crystal, symmetry, case, functional, remark, result, measured
SrZnB₂O₅, C2, -, r2SCAN+D4, -, V/N 12 Å^3/atom, -
CsYHgBr6, P312, at 1 GPa, evGW0@r2SCAN, -, theoretical band-gap energy 4.3 eV, -
KCu₃SSe, P3m1, -, r2SCAN, -, static dielectric constant ε_0 8, -
Sn₇S₅SeTe, R3m, -, HSE06, -, formation enthalpy -0.3 eV atom⁻¹, -
Zr2Sn, I4/mmm, -, LDA, -, density of states N(E) averaged over approximately E_F ± 0.2 eV 0.865 states/eV per atom; average Fermi velocity 3.016 10⁵ m/s, -
SrSWO₆, P3, -, r2SCAN, without LO-TO splitting, ω_max(Γ) 1010 cm⁻¹, -
bcc Ba, -, "under biaxial strain of +3% in the (001) plane, other dimensions fixed", mBEEF, -, density of states N(E) averaged over approximately E_F ± 0.2 eV 1.361 states/eV per atom; average Fermi velocity 3.392 10⁵ m/s; energy difference ΔE with respect to the unstrained lattice 3.939 meV/atom; mean in-plane normal stress in the tension-positive convention 0.461 GPa, -
CdTe, -, +1% (110) biaxial strain, PBEsol, without LO-TO splitting, ω_max(Γ) 139 cm⁻¹, unstrained CdTe (F-43m): highest zone-centre phonon = 141 cm⁻¹ (Raman scattering)
InAl₃N₄, R3m, -, DD-r2SCANH, -, "theoretical direct gap E_g,dir 3.128 eV", -
Rb2AsPS4, P1, -, MACE-MPA-0 (machine-learned potential), -, Debye temperature from elastic wave velocities 131.1 K, -
SnGe₈C₃, Pmm2, -, HSE06, -, density of states N(E) averaged over approximately E_F ± 0.4 eV 0.121 states/eV per atom, -
SbAs3O4F4, P1, -, r2SCAN+D3(BJ), -, m_e* 1.37 m0, -
Ba₂SrSb₂, P-3m1, -, PBEsol, -, lattice constant a 5.730 angstrom; c-axis length 7.233 angstrom; density 4.892 g/cm³; nearest-neighbor distance averaged over all atoms 3.433 angstrom, -
AgBiSF2, Cmcm, -, r2SCAN, -, formation enthalpy -1.5 eV atom⁻¹, -
SnSe, Fmm2, at a pressure of 2 GPa, vdW-DF3-opt2, -, V/N 27 Å^3/atom, SnSe (Fm-3m) at ambient pressure: volume = 27.27 Å³/atom (diffraction)
MgZn₄SSe₄, R3m, -, PBEsol, -, V/N 22 Å^3/atom, -
Na2BiInSe4, P2/m, -, HSE06, -, formation enthalpy -0.8 eV atom⁻¹, -
CsLiZnO2, P3m1, -, PET-OMAD-S (machine-learned potential), -, polycrystalline shear modulus in the Voigt-Reuss-Hill approximation 37.67 GPa; Young's modulus E in the Hill approximation 95.94 GPa; elastic constant C11 127.5 GPa; elastic constant C12 43.07 GPa; elastic constant C13 38.31 GPa; elastic constant C33 140.9 GPa, -
LiCu₂Ge, Fm-3m, -, PBEsol, -, V/N 12 Å^3/atom, volume = 12.78 Å³/atom (diffraction)
GaBrI₂, P-1, at a pressure of 8 GPa, r2SCAN+D3(BJ), -, V/N 28 Å^3/atom, -
Sn₆S₅Se, C2/m, -, HSE06, without LO-TO splitting, ω_max(Γ) 213 cm⁻¹, -
Ti2V3S4Se6, P3m1, -, PBEsol, -, density of states N(E) averaged over approximately E_F ± 0.4 eV 0.591 states/eV per atom; degree of spin polarisation around E_F 22.32 %; maximum local spin moment 1.306 μ_B, -
cubic MnZrF₆, Fm-3m, -, DD-r2SCANH, -, magnetic moment per atom 0.6 μB/atom, -
Cd₂PbS₂Te, I-4m2, constrained to the Cd₂HgS₂Te lattice, DD-PBE0, -, "theoretical direct gap E_g,dir 1.723 eV", -